Calculated properties

Compound	Space group	Method	Result	lab value
cubic Heusler Ni<sub>2</sub>MnGa	-	OFR2	total magnetic moment per atom 1.06 μB/atom	saturation moment per atom 1.04 μB (L21, spontaneous magnetisation at 4.2 or 5 K)
L21 Ni<sub>2</sub>VGa	-	r²SCAN	unit cell dimension a 5.752 Å	a = 5.806 Å (diffraction)
Na2Mg(CO3)2	R-3	revPBE+D3	unit cell dimension a 4.972 Å; lattice parameter c 16.365 Å	a = 4.938, c = 16.388 Å (298 K, synchrotron powder XRD)
BaV<sub>2</sub>O<sub>5</sub>(SeO<sub>3</sub>)	Pnma	PBE0	unit cell dimension a 14.186 Å; b-axis lattice constant 5.346 Å; lattice parameter c 9.135 Å	a = 13.929, b = 5.379, c = 8.985 Å (296 K, diffraction, on the paper's own axes)